## MnNbO3 [R-3c]
HSE06 results
max. atomic spin moment ms: 4.515 Bohr magnetons

## tetragonal ordered In0.25Ga0.5Al0.25As [P-42m, no. 111]
HSE06 results
calculated VBM–CBM gap: 1.36 eV

## orthorhombic ZnGa2O4 (zinc gallate) [Cmcm, no. 63]
r²SCAN results
electron effective mass: 0.23 mₑ

## cubic gallium nitride, -1.6% [110] uniaxial strain
PBEsol results
mean atomic volume: 11.3 Å³/atom
lab value: unstrained GaN (P63mc): volume = 11.52 Å³/atom (diffraction)

## Na2TlNbO4 [I-42m], +2% biaxial strain in the (110) plane
LDA results
directional harmonic mean hole mass ⟨1/mh*⟩⁻¹: 2.097 mₑ
E(ε) − E(0): 1.822 meV per atom
mean in-plane stress σ∥ (positive = tensile): 0.931 GPa

## orthorhombic Pd3Al [Cmmm, no. 65], using the Ni3Al cell parameters
HSE06 results
remark: doubtful
mean Fermi speed: 6.568 10⁵ m/s

## tetragonal S (sulfur) [P4_12_12, no. 92], at 4 gigapascals
RPA@r2SCAN results
H − H(P42/mnm): 58.24 meV per atom

## tetragonal RhCo2Ni2Al5 [P4/mmm, no. 123]
HSE06 results
bulk modulus: 192 GPa